Computed values

According to LDA, Ni3Si (Pm-3m) (-2% biaxial strain in the (110) plane) has a theoretical band gap of 0.0 eV. Experimentally, unstrained Ni3Si (Pm-3m) has a band gap of 0 eV (metallic, no gap). At the PBEsol level, triclinic BiPb2SbTe5 (P1) (remark: doubtful: the gap is so narrow that the bands may be crossed or inverted) shows a theoretical band gap of 0.1 eV. At the r2SCAN+rVV10 level, monoclinic C3H6CrN2O6 (P21/m) shows a theoretical band gap of 1.6 eV. At the GLLB-SC level, monoclinic Rb4SSe4Te (Cm) shows a theoretical band gap of 2.0 eV. According to r2SCAN, tetragonal C2Cr2N3Ti3 (I4mm) (fixed Zr3Cr2C2N3 cell) has a theoretical band gap of 0.0 eV. According to HSE06, orthorhombic Al6AsP4Sb (C222) has a theoretical band gap of 1.8 eV. According to TM, monoclinic Al3Cu8 (C2/m) has a theoretical band gap of 0.0 eV. At the HSE06 level, La4FeCuCo2Ge8 (Cm) (-4.5% biaxial strain in the (001) plane, other dimensions held) shows a theoretical band gap of 0.0 eV. According to revPBE0, AgH4C2N3Se2 (P21/c) (on the lattice of AgH4C2N3S2) has a theoretical band gap of 3.8 eV. According to PBEsol, rhombohedral PtTiV3Zr (R3m) has a theoretical band gap of 0.0 eV. At the v2-sregTM level, tetragonal Ni7W (I4/mmm) shows a theoretical band gap of 0.0 eV. At the r2SCAN+D3(BJ) level, C8H6F3NO (P-1) (at 3 GPa) shows a theoretical band gap of 3.4 eV. According to HSE06, CoPt4Ni2Cu (P4mm) has a theoretical band gap of 0.0 eV. According to BEEF-vdW, tetragonal ordered Ge0.5Si0.5O2 (I41md) has a theoretical band gap of 2.8 eV. According to HSE06, hexagonal FeS (P63/mmc) (remark: doubtful) has a theoretical band gap of 1.1 eV. In the lab, FeS (hexagonal troilite, P-62c) shows a band gap of 0.04 eV. At the HSE06+D3(BJ) level, triclinic C14H12O8S4 (P-1) ([001] axis strained uniaxially by +1%) shows a theoretical band gap of 1.6 eV. At the HSE06 level, orthorhombic Co6CuTi5 (Immm) ([001] axis strained uniaxially by -1.5%) shows a theoretical band gap of 0.0 eV. At the rMS-RPBEl level, tetragonal CuDyGe2Ni (I-4m2) ([100] axis strained uniaxially by -4.5%) shows a theoretical band gap of 0.0 eV. According to SCAN+rVV10, NiAgPd2In2 (P3m1) has a theoretical band gap of 0.0 eV. At the HSE06 level, rhombohedral S6Ta3W (R3) ([11-20] axis strained uniaxially by +0.8%) shows a theoretical band gap of 0.0 eV. At the HSE06+D3(BJ) level, rhombohedral S2Sn (R-3m) (+1.5% biaxial strain parallel to (10-10), zero out-of-plane strain) shows a theoretical band gap of 2.2 eV. Measurements on unstrained S2Sn (phase not stated) find a band gap of 2.18 eV (bulk). According to HSE06, trigonal Al2CuNi3 (P3m1) (+2.4% biaxial strain parallel to (11-20), zero out-of-plane strain) has a theoretical band gap of 0.0 eV. According to HSE06, hexagonal O2SSbZr4 (P-6m2) ([0001]–[1-100] shear strain: +2.25%) has a theoretical band gap of 0.0 eV. According to GFN1-xTB (tight binding), trigonal Pt2S2Se4Ti (P3m1) (P = 1 GPa) (remark: doubtful: it relaxed to a cell whose proportions differ from the given one's by over 8%) has a theoretical band gap of 0.0 eV. At the evGW0@r2SCAN level, monoclinic BBrClI (P21/m) (biaxial ε∥ = +0.5%, (010) plane) shows a theoretical band gap of 6.7 eV. At the rVV10 level, monoclinic HfSeTaTe3 (Pm) (biaxial ε∥ = -2%, (001) plane) shows a theoretical band gap of 0.0 eV. At the HSE06 level, monoclinic HgMgSTe3Zn2 (Pm) shows a theoretical band gap of 1.1 eV. According to LDA, trigonal Cl6CuInTi (P312) (biaxial ε∥ = +0.75%, (0001) plane) has a theoretical band gap of 0.4 eV. At the PBEsol level, In3GaPAs3 (R3m) (at 4 GPa) shows a theoretical band gap of 0.0 eV. According to BLYP, tetragonal CaCoP2Rh (I-4m2) (biaxial ε∥ = +0.75%, (100) plane) has a theoretical band gap of 0.0 eV. At the r2SCAN level, monoclinic BN6Sc4Y (P2/m) shows a theoretical band gap of 0.6 eV. According to HSE06, orthorhombic Co3Lu2NiSi4 (C222) has a theoretical band gap of 0.0 eV.